Simulation summary

According to PBEsol, trigonal W2Mo (P-3m1) (biaxial ε∥ = -1.5%, (0001) plane) has a volume per atom of 15.4 Å3/atom.
At the r²SCAN level, WP2 (C2/m) shows a volume per atom of 14.7 Å3/atom. In experiments on it, the volume is 14.60 Å³/atom (diffraction).
At the r²SCAN+D3(BJ) level, trigonal ordered ZnCl1.5Br0.5 (P3m1) shows a volume per atom of 21.9 Å3/atom.
According to PBE, orthorhombic PtPd5Si3 (Amm2) has a volume per atom of 14.6 Å3/atom.
At the r²SCAN level, Na2SrGeS4 (I-42m) shows a volume per atom of 24.0 Å3/atom. Experimentally, Na2SrGeS4 (R3c) has a volume of 23.15 Å³/atom (296 K, diffraction).
According to PBEsol, rhombohedral LiGaSe2 (R3m) has a volume per atom of 23.1 Å3/atom. As measured, LiGaSe2 (Pna21) has a volume of 22.98 Å³/atom (diffraction).
According to PBEsol, Au5Ni3Sn8 (P-3m1) has a volume per atom of 19.9 Å3/atom.
At the PET-OMAD-S (machine-learned potential) level, YSc2AlN4 (P2/m) shows a volume per atom of 11.4 Å3/atom.
According to r²SCAN, rhombohedral B2PSb (R3m) has a volume per atom of 14.8 Å3/atom.
According to PBEsol, tetragonal SrCaRu2O6 (I-42m) (uniaxially strained by -1.5% along [110]) has a volume per atom of 11.5 Å3/atom.
According to PET-MAD-S 1.6 (machine-learned potential), RuCuAl4 (P21/m) (+1.5% uniaxial strain along [001]) has a volume per atom of 16.2 Å3/atom.
According to PBEsol, monoclinic AlPb (C2/m) has a volume per atom of 23.9 Å3/atom.
At the CHGNet 0.3.0 (machine-learned potential) level, zinc blende InAs shows a volume per atom of 29.6 Å3/atom. In the lab, it shows a volume of 27.79 Å³/atom (diffraction).
At the PBEsol level, rhombohedral NbTaCSi (R3m) shows a volume per atom of 13.9 Å3/atom.
According to MACE-MPA-0 (machine-learned potential), orthorhombic CoPtAl2 (Imm2) has a volume per atom of 13.2 Å3/atom.
According to PET-MAD-S 1.6 (machine-learned potential), monoclinic Ga4PAs2Sb (Pm) (biaxial ε∥ = -3.6%, (001) plane) has a volume per atom of 22.3 Å3/atom.